First-principles data

DyPd2Sn (P6_3/mmc)
functional: PBEsol, at 300 K with vibrations
volume at 300 K with vibrations by PBEsol: 19.76 Å³ per atom
experiment: DyPd2Sn (Fm-3m): volume = 18.97 Å³/atom (diffraction)

Nb2Ni7Ga5 (P-3m1)
functional: PBEsol, at 300 K with vibrations
volume at 300 K with vibrations by PBEsol: 12.81 Å³ per atom